Computed values

DFT-HSE06 predicts that K2Pd(CN)4 (potassium tetracyanopalladate) (space group I4_1/amd) has a cell volume per atom of 19.5 Å3/atom. Experimentally, K2Pd(CN)4 (P21/c) has a volume of 20.44 Å³/atom (diffraction).